DFT results

According to PET-OMat-S (machine-learned potential), the Co-Fe compound CoFe in R-3m has a volume of 11.3 Å³ per atom. Measurements on CoFe (Pm-3m) find a volume of 11.66 Å³/atom (diffraction).
At the EAM (force field) level, the Fe-Co-Pd-Ni compound FeCoPdNi in Pmmm (uniaxial strain ∥ [010]: -3%) shows a volume of 12.3 Å³ per atom.
According to WC, yttrium(III) oxide in R-3c (biaxially strained by -0.8% in the (11-20) plane) has a volume of 14.2 Å³ per atom. In experiments on unstrained Y2O3 (Ia-3), the volume is 14.87 Å³/atom (diffraction).
At the DFT-LDA level, the Ag-Cu-Sn compound Ag2CuSn in Pmm2 (uniaxial strain ∥ [001]: +1%) shows a volume of 16.5 Å³ per atom.
At the PET-OMAD-S (machine-learned potential) level, B2 MgLa in Pm-3m (biaxially strained by -3% in the (001) plane) shows a volume of 30.0 Å³ per atom. In the lab, unstrained MgLa (Pm-3m) shows a volume of 31.17 Å³/atom (diffraction).
According to DFT (PBEsol), wurtzite aluminium antimonide (biaxially strained by +1% in the (11-20) plane) has a volume of 29.5 Å³ per atom. Measurements on unstrained AlSb (F-43m) find a volume of 28.86 Å³/atom (diffraction).
At the r²SCAN+D3(BJ) level, the Cu-Au-In compound Cu2AuIn in F-43m (at 8 gigapascals) shows a volume of 14.6 Å³ per atom.
According to DFT (PBEsol), ordered CdS0.5Se0.5 in P3m1 has a volume of 26.5 Å³ per atom.
According to DFT-LDA, Mg2ZnO3 (magnesium zinc oxide) in P-3m1 (uniaxial strain ∥ [1-100]: +0.8%) has a volume of 9.4 Å³ per atom.
At the DFT (PBE) level, wurtzite zinc monoselenide shows a volume of 23.5 Å³ per atom. In experiments on it, the volume is 22.39 Å³/atom (diffraction).
According to DFT (r2SCAN), platinum dibismuthide in P-3m1 has a volume of 27.7 Å³ per atom. When PtBi2 (Pa-3) is measured, the volume is 25.08 Å³/atom (diffraction).
According to DFT-LDA, cubic CsGeBr3 in Pm-3m has a volume of 31.5 Å³ per atom.
At the DFT (PBE) level, magnesium chromite in Cmc21 (uniaxial strain ∥ [001]: +0.5%) shows a volume of 9.6 Å³ per atom. Experimentally, unstrained MgCr2O4 (Fd-3m) has a volume of 10.33 Å³/atom (diffraction).
At the optB88-vdW level, PbCd3S4 (lead cadmium sulfide) in R3m shows a volume of 28.6 Å³ per atom.
According to SevenNet-0+D3(BJ) (machine-learned potential), ordered Ga0.5Al0.5As in P3m1 (biaxially strained by +2% in the (0001) plane) has a volume of 23.5 Å³ per atom.
According to DFT (PBE), Ba2TiTaO6 (barium titanium tantalum oxide) in P4/mmm has a volume of 13.6 Å³ per atom.
According to CHGNet 0.3.0 (machine-learned potential), Co2GeSi in P21 (-0.5% uniaxial strain along [010]) has a volume of 11.6 Å³ per atom.
At the PET-MAD-S 1.6 (machine-learned potential) level, BaCaZr2O6 in P4/mmm shows a volume of 14.3 Å³ per atom.
According to PET-MAD-S 1.6 (machine-learned potential), AlN in P63/mmc (+0.75% uniaxial strain along [11-20]) has a volume of 8.4 Å³ per atom. In the lab, unstrained AlN (P63mc) shows a volume of 10.43 Å³/atom (diffraction).
At the PET-OMat-S (machine-learned potential) level, In3Al2P5 in I-4m2 (+2% biaxial strain in the (001) plane) shows a volume of 24.4 Å³ per atom.
At the optB86b-vdW level, In4Ga2PSb5 in P3m1 shows a volume of 31.8 Å³ per atom.
At the MACE-MPA-0+D3(BJ) (machine-learned potential) level, orthorhombic zinc silicon nitride (uniaxial strain ∥ [100]: -1.5%) shows a volume of 10.3 Å³ per atom.
According to PET-OMAD-S (machine-learned potential), HfZrNbN3 (hafnium zirconium niobium nitride) in P-3m1 (uniaxial strain ∥ [11-20]: +2%) has a volume of 11.3 Å³ per atom.
At the MEAM (force field) level, the Mn-Fe-Co compound MnFeCo in Fmm2 shows a volume of 11.7 Å³ per atom.